Calculated properties

r2SCAN meta-GGA run on YSF (space group Pnma), -3% biaxial strain in the (001) plane finished: volume = 19.5 Å³/atom [experiment: unstrained YSF (P63/mmc): volume = 19.75 Å³/atom (diffraction)]